Simulation summary

rhombohedral CsAg₂YCl₆ [R3] was studied in r²SCAN+rVV10, where its volume equals 28 Å³ per atom.
Within r²SCAN, orthorhombic DyNiAl₄ [Cmcm] is found to have a volume of 17 Å³ per atom.
tetragonal NaLiPdF₆ [P4₂nm] was studied in r²SCAN, where its volume equals 12 Å³ per atom.
orthorhombic Na₂CaBiF₈ [Pmmm] was studied in r²SCAN, where its volume equals 13 Å³ per atom.
Within r²SCAN, orthorhombic ScHfZr₆ [Amm2] is found to have a volume of 23 Å³ per atom.
Within r²SCAN, monoclinic PdSc₆Se₃S₂ [C2/m] is found to have a volume of 19 Å³ per atom.
tetragonal La₂Ir₄GaSi₃ [P-4m2] was studied in r²SCAN, where its volume equals 18 Å³ per atom.
Within r²SCAN, Mg2AgGa2 [C2/m] is found to have a volume of 19 Å³ per atom.
tetragonal SrBi [P4/mmm] was studied in r²SCAN+rVV10, where its volume equals 34 Å³ per atom.
triclinic C₁₂H₇Cl₄NO₂S [P-1] was studied in r²SCAN+rVV10, where its volume equals 13 Å³ per atom.
Within r²SCAN, MnCoGe [P-62m] is found to have a volume of 13 Å³ per atom.
Within r²SCAN, tetragonal Zr₂TiPd₄Sb₄ [I-42m] is found to have a volume of 22 Å³ per atom.
orthorhombic RhBi [Pnma] was studied in r²SCAN, where its volume equals 21 Å³ per atom. In the lab, RhBi (P63/mmc) shows a volume of 20.55 Å³/atom (diffraction).
monoclinic VNiGe [P2₁/m] was studied in r²SCAN, where its volume equals 13 Å³ per atom.
Within r²SCAN, orthorhombic LaIr₂Zn₅ [Immm] is found to have a volume of 18 Å³ per atom.
Within r²SCAN+rVV10, monoclinic Pb₃(XeF₂)₁₁(PF₆)₆ [C2/m] is found to have a volume of 16 Å³ per atom.